Simulation summary

Task: estimate the PBE+D3(BJ) result for a two-dimensional crystal of GeScSbSe₄ (2L, parallel, top-layer Se over bottom-layer Sc).
Answer: cell length a 3.868 Å, avg. NN distance rNN 2.673 Å, thickness t measured between outermost atomic centres 22.71 Å and interlayer separation d (center to center) 12.82 Å

Q: What does MACE-MPA-0+D3(BJ) (machine-learned potential) give for a sheet of MoSe2 (two layers, turned 180°, Se over a hollow)?
A: The interlayer binding energy of the bilayer is 0.472 J m⁻².

Task: estimate the PBE+D3(BJ) result for a two-dimensional crystal of manganese disulfide (2L, parallel, top-layer S over bottom-layer Mn).
Answer: E_vac − EF 5.7 eV

Task: estimate the PBEsol result for TiTaB₄ (P6/mmm) (superlattice, 2/2 stacking).
Answer: cell volume per atom 9 Å³ per atom

Q: What does LDA give for LiCuClBr (Pm) (1 + 1 superlattice)?
A: The CBM effective mass is 0.28 m0.

Task: estimate the PBE result for WSiGe (Pmmn) (superlattice, 2/2 stacking).
Answer: ΔEf -0.1 eV per atom

Q: What does PBE+D4 give for a two-dimensional crystal of Bi₂SSe₂?
A: The electron affinity (EA) is 5.0 eV.

Q: What does PBEsol give for Ru₃ScC (Pm-3m) (remark: doubtful: it includes the strain energy of another functional's geometry)?
A: The ΔEf is -0.3 eV per atom.

Q: What does PBE+D3(BJ) give for a two-dimensional crystal of lead iodide (bilayer, parallel stacking, I above subsurface I)?
A: The electron affinity (EA) is 3.8 eV.

Q: What does WC give for AlGaNAs (P3m1)?
A: The density of states within about 0.4 eV of the Fermi energy is 0.146 states/eV per atom.

Task: estimate the WC result for BiBa₂ (I4/mmm) (remark: doubtful: it includes the strain energy of another functional's geometry).
Answer: ΔEf -0.8 eV per atom

Task: estimate the PBE result for Al2Ga2PAs2Sb (Amm2) (1 + 1 superlattice).
Answer: Hill shear modulus 38.03 GPa, Hill-averaged Young's modulus 94.58 GPa, maximum zone-centre phonon frequency ω_max of the modelled cell 366.8 cm^-1, νH 0.244, Vickers hardness predicted by an empirical model 5.742 GPa and longitudinal acoustic velocity (polycrystalline average) 5.163 km/s

Task: estimate the PBEsol result for Ga₃SbPAs (Pmm2) (superlattice, 1/1 stacking).
Answer: density 5.125 g/cm3, avg. NN distance rNN 2.456 Å, cell length a 4.057 Å, b-axis length 4.058 Å, c 17.19 Å and mean interatomic distance between phosphorus and its 4 nearest neighbouring atoms 2.407 Å

Q: What does PBEsol give for SnZnRu₂ (P4/mmm)?
A: The density of states within about 0.4 eV of the Fermi energy is 0.994 states/eV per atom.

Task: estimate the PBEsol result for VNbO₄ (Pmn2₁) (superlattice, 2/2 stacking).
Answer: ΔEf -2.6 eV per atom

Q: What does PBE give for BaSrZrSnO6 (Pmm2) (2 + 2 superlattice)?
A: The ΔEf is -2.7 eV per atom.

Q: What does PET-MAD-S 1.6 (machine-learned potential) give for InAgCu₂ (P4/mmm)?
A: The incompressibility is 103 GPa.

Task: estimate the r2SCAN result for VTiGe₂ (Immm).
Answer: density 6.722 g/cm3, avg. NN distance rNN 2.559 Å, cell length a 3.541 Å, b-axis length 4.579 Å, c 7.436 Å and mean interatomic distance between germanium and its 12 nearest neighbouring atoms 2.804 Å

Q: What does r2SCAN give for SnTaSrBaO₆ (P4/mmm) (superlattice, 2/2 stacking)?
A: The ΔEf is -2.8 eV per atom.

Q: What does PBEsol give for ScLaMgO₄ (I4mm) (superlattice, 1/1 stacking)?
A: The ΔEf is -3.1 eV per atom.

Task: estimate the PBEsol result for ordered EuSe₀.₅Te₀.₅ (P4/mmm).
Answer: net spin moment 3.5 μ_B/atom

Q: What does HSE06 give for a sheet of PbSe?
A: The computed energy gap is 2.7 eV.

Task: estimate the PBE result for ordered Cd₀.₅Hg₀.₅S₀.₅Se₀.₅ (R3m).
Answer: ΔEf -0.4 eV per atom

Task: estimate the PBE result for rhodium (Fm-3m).
Answer: cell volume per atom 14 Å³ per atom
Measurements on it find a volume of 13.75 Å³/atom (diffraction).